Calculated properties

Within PBE+D3(BJ), 2H-SnS2 (P-3m1) (+1% biaxial strain in the (0001) plane) is found to have an a-axis lattice constant of 3.704 Å, a cell length c of 5.725 Å, a crystallographic density D_x of 4.462 g/cc, a nearest-neighbor distance averaged over all atoms of 2.592 Å, a shortest S nearest-neighbour distance of 2.592 Å and a maximum first-shell S–neighbour separation r_max of 2.592 Å. When unstrained SnS2 (CdI2 (brucite) type, one-layer hexagonal, P-3m1) is measured, a = 3.638, c = 5.88 Å (single crystal, 300 K, single-crystal X-ray diffraction). When unstrained SnS2 (hexagonal, P-3m1) is measured, the density is 4.51 g/cm³.
CdZnSSe (R3m) was studied in PW91, where its formation enthalpy equals -0.7 eV atom⁻¹.